Calculated properties

Formula, Symmetry, System, Functional, Remark, Result, experimental value
orthorhombic Cu3PS4, "Pmn21, #31", -, r2SCAN meta-GGA, -, formation energy -0.38 eV/atom, -
trigonal Ga4V2O9(0001), "P-3c1, #165", -, r2SCAN+U, -, adsorption energy of H on an anion 0.14 eV, -
orthorhombic LaScO3, Pnma, -, r2SCAN meta-GGA, -, electron self-trapping energy 0.13 eV; depth of the self-trapped electron's level 0.73 eV, -
monoclinic CaPbBi4Nb4O18, "Cm, #8", -, HSE06 hybrid DFT, -, calculated least direct gap 4.04 eV; calculated band gap with spin-orbit coupling 3.27 eV; density 7.45 g/cm³; energy above competing phases -2 meV/atom, -
RhAlGe, P21/m, (100) surface, r2SCAN meta-GGA, -, work function 4.60 eV, -
monoclinic Ca2CoMoO6, "P21/c, #14", -, r2SCAN+U, -, bulk modulus 154 GPa, -
ZrNi4Sn, F-43m, no spin, r2SCAN meta-GGA, -, volume 13.5 Å³/atom, -
hexagonal TaFeB, "P-62m, #189", -, r2SCAN meta-GGA, -, largest atomic moment 1.64 μB; magnetisation 0.12 T; size of the spin polarisation at Fermi level 28 %; lead of parallel spins over the best other order -107 meV per magnetic atom, -
rhombohedral TlPrTe2, "R-3m, #166", "neutral thallium vacancy (V_Tl), Tl-rich conditions", r2SCAN+rVV10, -, formation energy 0.85 eV, -
Ta4C5, I4/m, -, r2SCAN meta-GGA, -, volume 12.0 Å³/atom, -
monoclinic LiSb3O8, "C2/c, #15", -, r2SCAN meta-GGA, -, formation energy -1.64 eV/atom, -
hexagonal Mg2Sn3O8, "P63mc, #186", -, r2SCAN+rVV10, -, bulk modulus 135 GPa, -
monoclinic SnMoF5, "C2/c, #15", -, r2SCAN+U, -, elongation of the equilibrium shape 6.09; flatness of the equilibrium shape 1.042; share of the equilibrium shape on its main form of face 92 %; mean surface energy of the equilibrium shape 0.14 J/m²; formation energy of a 5 nm particle -2.583 eV per atom; sphericity of the equilibrium shape 0.61, -
orthorhombic LiGd5, "Pmma, #51", -, r2SCAN meta-GGA, the magnetic order is undecided, largest atomic moment 7.56 μB; magnetisation 0.00 T; size of the spin polarisation at Fermi level 0.00 %; lead of parallel spins over the best other order -3 meV per magnetic atom, -
cubic SrTiO3, Pm-3m, interstitial Cu, "r2SCAN, against HSE06's band edges", -, "defect's deepest level, from the nearer band edge 1.24 eV", -
tetragonal Ti4TaN4(001), "I4/m, #87", -, r2SCAN meta-GGA, -, adsorption energy of whole H2O in r2SCAN -0.62 eV, -
perovskite NdMnO3, -, -, HSE06 hybrid DFT, 4f moments left out, largest atomic moment 3.28 μB; magnetisation 0.00 T; lead of parallel spins over the best other order -7 meV per magnetic atom, "ordered moment = 3.22 μB (for Mn, 1.5 K, neutron powder diffraction)"
rhombohedral NaSr6Nb(BO3)6, "R-3, #148", -, HSE06 hybrid DFT, -, calculated band gap 4.58 eV, -
α-Sr2Cu(BO3)2(21-1), -, -, r2SCAN+U, -, surface energy 0.77 J/m2, -
YCoIn5, P4/mmm, -, r2SCAN meta-GGA, -, shear modulus 41 GPa; Young's modulus 104 GPa, -
cubic Sr6PbO8, "Fm-3m, #225", -, r2SCAN meta-GGA, -, density 5.38 g/cm³; energy above competing phases 18 meV/atom; cohesive energy 5.05 eV/atom, -
triclinic Ba8V2ON8, "P-1, #2", spin polarisation off, r2SCAN+rVV10, -, formation energy -1.33 eV/atom, -
pyrite-type CdSe2, -, -, r2SCAN meta-GGA, -, bulk modulus 57 GPa, -
ZnGaAlSe4, I-4, -, r2SCAN meta-GGA, -, density 4.69 g/cm³; energy above competing phases 2 meV/atom; cohesive energy 3.45 eV/atom, -